In the lab, Nb (Im-3m) shows a volume of 18.07 Å³/atom (diffraction). We ran vdW-DF-C09 on niobium and found that its volume is 18 Å³/atom.